DFT-r2SCAN run on Ni₃AgSn₂Bi intermetallic (space group Cm, No. 8), (0 1 0) surface plane, slab thickness = 8.3 Å finished: density of states within about 0.2 eV of the Fermi level = 0.606 states/eV per atom
DFT-r2SCAN run on Ga₃P₂As (space group P3m1, No. 156), Cd on the Ga site (site 4 of 6), on 1 of 18 sublattice sites finished: lattice constant a = 3.898 Å, lattice constant c = 19.41 Å, mean distance from the doped site to its 4 nearest neighbours = 2.536 Å, change in volume per atom = 1.113 %
MACE-MPA-0 (machine-learned potential) run on cubic perovskite lead metagermanate finished: volume = 12.0 Å³ per atom; vs experimental value: PbGeO3 (R-3): volume = 17.08 Å³/atom (293 K, diffraction)
DFT-r2SCAN run on SrCo₂Ga₅ intermetallic (space group Immm, No. 71), neutral vacant Ga site (8-fold site), supercell of 32 atoms finished: density of states within about 0.4 eV of the Fermi level = 0.605 states/eV per atom